crystal & symmetry & case & functional & remark & result & measured \\
\hline
Cu$_6$RhIr & P$\bar{6}$m2 & neutral carbon at an interstitial site (C$_{\mathrm{i}}$), supercell size: 24 atoms & r2SCAN+rVV10 & - & density of states within about 0.4 eV of the Fermi level 0.586 states/eV per atom & - \\
Mo2SSe3 & P3m1 & neutral Mo interstitial, 24-atom cell, from the pure elements & PBE+D3(BJ) & - & defect formation energy 2.95 eV & - \\
beta-tin Si & - & - & WC & - & density of states within about 0.2 eV of the Fermi level 0.357 states/eV per atom; mean Fermi velocity 12.50 10⁵ m/s & - \\
Ge3Si3N8 & P-6 & neutral Si-on-Ge antisite, 28-atom cell & DFT-LDA & - & mean outward shift of the defect site's first shell of neighbours -0.077 Å; largest shift of a host atom 0.084 Å & - \\
LiBC$_5$ & Amm2 & (010) slab, 3.8-Å-thick slab & PET-OMAD-S (machine-learned potential) & - & surface energy 3.71 J/m2 & - \\
orthorhombic InAgS$_2$ & - & - & GGA-PBEsol & - & volume 23.9 Å³/atom & volume 24.22 Å³/atom (diffraction) \\
ZnHgCdTe$_3$ & Cm & - & MACE-MPA-0 (machine-learned potential) & - & volume 34.4 Å³/atom & - \\
InSi$_{26}$C$_{27}$ & F$\bar{4}$3m & - & GGA-PBEsol & - & lattice constant a 13.15 Å & - \\
graphite (C) & P6$_3$/mmc & two-dimensional structure, 4 monolayers & rev-vdW-DF2 & - & mean distance to the nearest neighbour 1.423 Å; height between the outermost atoms 10.02 Å; mean spacing of the layers 3.339 Å & - \\
Ga4Al2As3P3 & P1 & - & r²SCAN & - & volume 21.5 Å³/atom & - \\
Pb5Se3Te2 & C2/m & (100) surface, 12.7 Å film & rSCAN & doubtful: it includes the strain energy of another functional's geometry & surface energy 0.34 J/m2 & - \\
WRe3B8 & Cm & neutral Re vacancy (site 1 of 2), 24-atom cell & GGA-PBEsol & - & density of states within about 0.4 eV of the Fermi level 0.299 states/eV per atom & - \\